Benchmark for B6C (Cmcm)

Volume. Calculations give 7.73 Å³/atom with r²SCAN. Experiment gives 8.21 Å³/atom (diffraction).